Computed values

formula & space group & system & experiment & method & result \\
\hline
InAgCs2Cl6 double perovskite & Fm-3m & - & volume 28.68 Å³/atom (213 K, diffraction) & SevenNet-0 (machine-learned potential) & mean atomic volume 30.5 Å³ per atom \\
Al5BNP3As2 & Pm & +1% isotropic strain within the (100) plane & - & hybrid DFT (HSE06) & maximum distance from N to its first-shell neighbors 1.563 angstrom; perpendicular strain ε_⊥ along the (100) normal -0.599 % \\